Simulation summary

DFT-r2SCAN run on orthorhombic SrFePu2N4 in Cmcm finished: average volume per atom = 15 Å^3/atom
DFT-r2SCAN run on Sr2EuTl3 in P4/mmm finished: average volume per atom = 33 Å^3/atom
r2SCAN+rVV10 run on cubic Rb2LiEuBr6 in Fm-3m finished: average volume per atom = 33 Å^3/atom
r2SCAN+rVV10 run on Na4MnSc3Te8 in R-3m finished: average volume per atom = 28 Å^3/atom
DFT-r2SCAN run on hexagonal Ta4GaC2P in P-6m2 finished: average volume per atom = 14 Å^3/atom
DFT-r2SCAN run on Sc5Co4Ru in P4/mmm finished: average volume per atom = 16 Å^3/atom
DFT-r2SCAN run on Ca2Mg3Cu4 in C2/m finished: average volume per atom = 20 Å^3/atom
DFT-r2SCAN run on Ac3Cu2AlO9 in P-3m1 finished: average volume per atom = 12 Å^3/atom
DFT-r2SCAN run on monoclinic CaBiO2F in P21/m finished: average volume per atom = 17 Å^3/atom
r2SCAN+rVV10 run on monoclinic C12H8CuN2O4 in Cc finished: average volume per atom = 12 Å^3/atom
r2SCAN+rVV10 run on monoclinic Pb2Cl3F in C2/m finished: average volume per atom = 27 Å^3/atom
DFT-r2SCAN run on trigonal La2NiPd3Ga2 in P3m1 finished: average volume per atom = 20 Å^3/atom
DFT-r2SCAN run on VRh5Ir6 in Immm finished: average volume per atom = 14 Å^3/atom
DFT-r2SCAN run on BaHg(SeO4)2 in R-3 finished: average volume per atom = 15 Å^3/atom
r2SCAN+rVV10 run on rhombohedral RbCmPo2 in R-3m finished: average volume per atom = 41 Å^3/atom
DFT-r2SCAN run on tetragonal Al8Ge in I4/mmm finished: average volume per atom = 16 Å^3/atom
r2SCAN+rVV10 run on trigonal CsTmCdBr6 in P312 finished: average volume per atom = 39 Å^3/atom
r2SCAN+rVV10 run on orthorhombic CsHoSiS4 in P212121 finished: average volume per atom = 26 Å^3/atom [experimental value: volume 26.58 Å³/atom (diffraction)]
r2SCAN+rVV10 run on orthorhombic LiTl2NbS4 in Fddd finished: average volume per atom = 26 Å^3/atom
r2SCAN+U run on orthorhombic CaBiCr2O8 in F222 finished: average volume per atom = 14 Å^3/atom
DFT-r2SCAN run on cubic K2NpPuO6 in Fm-3m finished: average volume per atom = 16 Å^3/atom
DFT-r2SCAN run on Li2TaNbRu2Si2 in P-4m2 finished: average volume per atom = 14 Å^3/atom
r2SCAN+U run on triclinic Ti4VO8 in P1 finished: average volume per atom = 11 Å^3/atom
r2SCAN+U run on monoclinic Ba6La2Co4O15 in Cc finished: average volume per atom = 16 Å^3/atom
DFT-r2SCAN run on monoclinic Pt8InGa2 in C2/m finished: average volume per atom = 16 Å^3/atom
DFT-r2SCAN run on trigonal Th2PON in P3m1 finished: average volume per atom = 19 Å^3/atom
r2SCAN+rVV10 run on La2GeTe in Pmmn finished: average volume per atom = 33 Å^3/atom
DFT-r2SCAN run on orthorhombic NaCuPuS3 in Cmcm finished: average volume per atom = 22 Å^3/atom
DFT-r2SCAN run on monoclinic Sc4NiGa in P21/m finished: average volume per atom = 20 Å^3/atom
DFT-r2SCAN run on triclinic Gd2GeO4(CO3) in P-1 finished: average volume per atom = 12 Å^3/atom
DFT-r2SCAN run on Sr6AgZn5 in Cmmm finished: average volume per atom = 29 Å^3/atom
r2SCAN+U run on orthorhombic SrCu7F12 in Immm finished: average volume per atom = 12 Å^3/atom